formula	symmetry	method	highest spin magnetic moment among all atomic sites [Bohr magnetons]	experimental value
Ba2CoWO6	Fm-3m, No. 225	DFT (LDA)	2.569	ordered moment = 2 μB (for Co, at 2 K, by neutron diffraction, on a powder)